compound & space group & case & functional & average volume per atom [A^3/atom] & experiment \\
\hline
chalcopyrite CuBSe2 & - & - & RPBE & 18.5 & - \\
collapsed tetragonal CaFe2As2 & I4/mmm & - & DFT (PBEsol) & 15.8 & - \\
LaYO3 & P3m1 & - & DFT (LDA) & 14.4 & - \\
Li2Au3Cl6 & C2/m & at p = 3 GPa & DFT (PBE) & 21.0 & - \\
FeNi3B4 & Pm & - & DFT (PBEsol) & 7.8 & - \\
Al2TaNbO8 & Cm & (001)-plane biaxial strain: +2.4% & PET-MAD-S 1.6 (machine-learned potential) & 12.2 & - \\
Fe7Co & C2/m & +3% uniaxial strain along [001] & EAM (force field) & 11.8 & - \\
β-tin Si & I41/amd & - & GFN1-xTB (tight binding) & 16.8 & Si (Fd-3m): volume = 20.02 Å³/atom (300 K, diffraction) \\
Mg3HgSTe3 & P3m1 & - & PET-OMat-S (machine-learned potential) & 32.0 & - \\
HgIn5 & P-6m2 & - & DFT (PBEsol) & 25.2 & - \\
HfNbSn2Te8 & Cm & - & DFT (LDA) & 29.2 & - \\
NbCo2Al & P4/mmm & - & DFT (PBE) & 12.9 & - \\